Ga2AlN3 (space group I-4m2), +3% shear strain between [100] and [001]; GGA-PBEsol; computed minimum direct band gap: 2.330 eV [lab value: Ga2AlN3 (alloy, P63mc): band gap = 4.09 eV (film, photoluminescence peak)]